Calculated properties

Crystal & Space group & System & experiment & Theory & Remark & Highest optical phonon frequency at Γ [cm-1] \\
\hline
cubic lead fluoride & - & 10 GPa & PbF2 (Fm-3m) at ambient pressure: highest zone-centre phonon 257 cm⁻¹ (300 K, Raman scattering) & DFT-PBEsol & without LO-TO splitting & 296 \\
rock-salt tantalum carbide & - & +1.6% (001) biaxial strain, out-of-plane dimension fixed & - & DFT (LDA) & without LO-TO splitting & 572 \\
cubic cadmium sulfide & F4̄3m & 6 GPa & CdS (F-43m): highest zone-centre phonon 246 cm⁻¹ (film, 4.1 nm, 100 K, in situ resonant Raman) & DFT-PBEsol & without LO-TO splitting & 270 \\
RhIrAl2 & P4/mmm & - & - & MACE-MPA-0 (machine-learned potential) & without LO-TO splitting & 387 \\
half-Heusler LuPdSb & F-43m & - & - & LAK & without LO-TO splitting & 149 \\
Ni₃Pb₂O₂ & R3̄m & - & - & PET-OMAD-S (machine-learned potential) & without LO-TO splitting & 517 \\
cubic magnesium germanide & - & 1.5 GPa & - & DFT-PBE & without LO-TO splitting & 259 \\
B2 cesium iodide & - & - & highest zone-centre phonon 63.7 cm⁻¹ (give or take 1.7) & DFT-PBEsol & without LO-TO splitting & 58 \\
TiVMoC₂ & R3m & - & - & DFT-r2SCAN & without LO-TO splitting & 683 \\
α-Sn & Fd-3m & at 6 GPa & Sn (alpha-Sn, diamond structure, Fd-3m): highest zone-centre phonon 197 cm⁻¹ (film, Raman spectroscopy) & DFT-r2SCAN & without LO-TO splitting & 216 \\
Ti₃CN & R3m & - & - & DFT-PBEsol & without LO-TO splitting & 645 \\
W₃Nb & Pm3̄m & - & - & DFT-r2SCAN & without LO-TO splitting & 229 \\